Within r²SCAN+rVV10, tetragonal ordered Hg0.5Cd0.25Zn0.25Po in I-42m is found to have an atomic volume of 36.1 Å^3/atom. Within GGA-PBE, trigonal lithium tin arsenide (Li8SnAs) in P-3m1 is found to have an atomic volume of 17.3 Å^3/atom. Within r²SCAN, K3Li2Be6F17 in R3 is found to have an atomic volume of 12.2 Å^3/atom. orthorhombic Rb2CrBr2Cl2 in Cmce was studied in r²SCAN+U, where its atomic volume equals 31.4 Å^3/atom. Within r²SCAN, cubic barium manganese hydride (Ba2MnH6) in Fm-3m is found to have an atomic volume of 13.8 Å^3/atom. cubic Hg3Te2At2 in I2_13 was studied in r²SCAN+rVV10, where its atomic volume equals 37.0 Å^3/atom. orthorhombic zirconium cobalt silicide (ZrCoSi3) in Cmmm was studied in GGA-PBE, where its atomic volume equals 15.1 Å^3/atom. Within r²SCANh, melilite-type Sr2ZnGe2OS6 is found to have an atomic volume of 23.0 Å^3/atom. Experimentally, Sr2ZnGe2OS6 (P-421m) has a volume of 22.92 Å³/atom (293 K, diffraction). Within r²SCAN, monoclinic ZrI2Br in C2/m is found to have an atomic volume of 37.5 Å^3/atom. marcasite FeTe2 in Pnnm (spin polarisation off) was studied in r²SCAN, where its atomic volume equals 21.2 Å^3/atom. When FeTe2 (Pnnm) is measured, the volume is 21.44 Å³/atom (diffraction). triclinic Li2VIO7 in P-1 was studied in r²SCAN+U, where its atomic volume equals 10.9 Å^3/atom. Rb3La2Ir2O12 in P-4m2 was studied in r²SCAN, where its atomic volume equals 16.4 Å^3/atom. rhombohedral barium silver rhenium oxide (Ba2AgReO6) in R-3 was studied in r²SCAN, where its atomic volume equals 15.0 Å^3/atom. monoclinic sodium tin sulfide (Na2SnS3) in Cc was studied in r²SCAN, where its atomic volume equals 24.5 Å^3/atom. tetragonal intermetallic Mg2Zr6Pt in I4/mmm was studied in GGA-PBE, where its atomic volume equals 22.1 Å^3/atom. tetragonal AgAlSiTe4 in I-4 was studied in r²SCAN, where its atomic volume equals 31.1 Å^3/atom. SrHfF6 in R-3m was studied in r²SCAN+rVV10, where its atomic volume equals 13.8 Å^3/atom. Experimentally, SrHfF6 (P21/c) has a volume of 15.94 Å³/atom (293 K, diffraction). Within r²SCAN, tetragonal rubidium rhodium antimonide (RbRh2Sb2) in I4/mmm is found to have an atomic volume of 26.5 Å^3/atom. Within GGA-PBE, orthorhombic potassium zirconium phosphide (K2ZrP2) in Ibam is found to have an atomic volume of 32.6 Å^3/atom. Within GGA-PBE, tetragonal AgBSe2 in I-42d is found to have an atomic volume of 19.5 Å^3/atom. Within r²SCAN+U, rhombohedral manganese titanium oxide (Mn2TiO4) in R3m is found to have an atomic volume of 11.7 Å^3/atom. Experiment gives Mn2TiO4 (Fd-3m) a volume of 11.67 Å³/atom (diffraction). Within r²SCAN, monoclinic potassium sodium titanium oxide (KNaTiO3) in C2/c is found to have an atomic volume of 14.2 Å^3/atom. Within GGA-PBE, monoclinic NaH2F3 in P2_1/m is found to have an atomic volume of 12.6 Å^3/atom. Within r²SCAN+U, monoclinic SrAg2MnV2O8 in C2/c is found to have an atomic volume of 13.6 Å^3/atom. When it is measured, the volume is 13.45 Å³/atom (diffraction). monoclinic C5H6S2Cl2 in P2_1/m was studied in r²SCAN+D4, where its atomic volume equals 12.7 Å^3/atom. Within r²SCAN+U, orthorhombic iron fluoride (FeF3) in Imma is found to have an atomic volume of 13.4 Å^3/atom. As measured, FeF3 (R-3c) has a volume of 12.98 Å³/atom (diffraction). Within r²SCAN+rVV10, Ca2CuZn2P3 in P63/mmc is found to have an atomic volume of 18.5 Å^3/atom. Experiment gives it a volume of 19.04 Å³/atom (diffraction). cubic potassium tantalum selenide (K3TaSe4) in P-43m was studied in GGA-PBE, where its atomic volume equals 65.7 Å^3/atom. Within r²SCAN, CsSrBi in P4/nmm is found to have an atomic volume of 50.6 Å^3/atom. Within r²SCAN, hexagonal protactinium indium carbide (Pa2InC) in P6_3/mmc is found to have an atomic volume of 21.1 Å^3/atom. monoclinic cesium nickel platinum oxide (Cs4Ni3PtO8) in Cm was studied in r²SCAN, where its atomic volume equals 22.6 Å^3/atom. monoclinic lithium lutetium oxide (LiLuO2) in C2/c was studied in HSE, where its atomic volume equals 12.0 Å^3/atom.